Simulation summary

compound & space group & case & functional & remark & V/N [Å³/atom] & expt. \\
\hline
intermetallic ScLaZnIn & F4̄3m & - & AM05 & - & 24.1 & - \\
cadmium mercury zinc selenide CdHg₂Zn₂Se₅ & R3m & - & HSE06 hybrid DFT & - & 26.8 & - \\
In3SbTe2 & Immm & at 1.5 GPa & r2SCAN+SOC & - & 28.6 & - \\
Ca₄ClF₇ & Pm & - & WC & - & 15.0 & - \\
cesium indium iodide CsInI₂ & C2/c & - & PET-OMat-S (machine-learned potential) & - & 54.7 & - \\
intermetallic Hf₂ZrPt & P4/mmm & - & DFT (PBEsol) & - & 19.6 & - \\
Cu2ZnGeTe4 & I-4 & -1.5% biaxial strain in the (001) plane & r2SCAN meta-GGA & - & 26.8 & - \\
ordered Ta₀.₅Nb₁.₅Au & Amm2 & - & r2SCAN meta-GGA & - & 17.6 & - \\
intermetallic Fe₃RuPt₄ & I4/mmm & - & DFT (PBEsol) & not the ground state & 13.7 & - \\
Li2B2ZrO6 & R-3m & - & B3PW91 & - & 11.2 & - \\
PbCd4Te5 & Imm2 & - & DFT (PBEsol) & - & 36.4 & - \\
InB3As2Sb2 & P-4m2 & - & MS0 & - & 19.2 & - \\
Fe3Co4Ge & P4/mmm & at 2 GPa & PET-OMat-S (machine-learned potential) & - & 11.5 & - \\
beta-tungsten trioxide & Pbcn & at p = 12 GPa & HSE06 hybrid DFT & - & 11.8 & WO3 (P21/c) at ambient pressure: volume 13.22 Å³/atom (diffraction) \\
strontium calcium sulfide SrCa₂S₃ & P3̄m1 & - & r2SCAN meta-GGA & - & 24.6 & - \\
Ti₄GePN₂ & P6̄m2 & - & WC & - & 12.2 & - \\